{"formula": "O3-type potassium chromite", "xc": "PET-OMat-S (machine-learned potential)", "remark": "not the ground state", "mean atomic volume [Å³/atom]": 13, "measured": "volume = 11.97 Å³/atom (diffraction)"}
{"formula": "orthorhombic Fe3Mn2Ni7", "sg": "Fmmm, orthorhombic", "case": "(001) in-plane biaxial strain of +0.5%", "xc": "MEAM (force field)", "mean atomic volume [Å³/atom]": 12}